Computed values

monoclinic Cu₂AgFrSe₂ [C2/m], +1% biaxial strain parallel to (010) / PBEsol+SOC / theoretical band gap: 1.47 eV
tetragonal TaTlCs₂Se₄ [I4̄2m] / LDA / theoretical band gap: 1.94 eV
tetragonal MgGeN₂ [I4̄2d], -1.2% biaxial strain parallel to (110) / PBEsol / theoretical band gap: 2.67 eV [measured: MgGeN2 (Pna21): band gap 4.28 eV (film, optical transmittance)]
orthorhombic TiGeSi [Cmmm], with the lattice vectors of WGeSi / HISS+SOC / theoretical band gap: 0.00 eV
cubic Cs₃SO₄F [P4̄3m] / HSE06 / theoretical band gap: 6.12 eV
trigonal TiW₃N₄ [P3m1] / HSE06 / theoretical band gap: 0.00 eV
hexagonal GaHf₂N [P6₃/mmc], uniaxially strained by +1% along [11̄00] / HISS / theoretical band gap: 0.00 eV
α-PtTi, uniaxially strained by +3% along [001] / r2SCAN / theoretical band gap: 0.00 eV
cubic Na₃Sb, +1% axial strain along [001] at fixed cross-section / vdW-DF-cx / theoretical band gap: 0.46 eV [measured: Na3Sb (hexagonal, Na3As type, P63/mmc): band gap 1.1 eV (n-type)]
herzenbergite (SnS) / HSE06 / theoretical band gap: 1.37 eV [measured: band gap 1.16 eV (orthorhombic (GeS-type, Pnma), single crystal, 20 K, x-polarised optical absorption)]
LiTiNO [Pmmn] / RS-DDH / theoretical band gap: 2.13 eV
trigonal MgH₂CdO₂Cl₂ [P3m1] / WC / theoretical band gap: 3.14 eV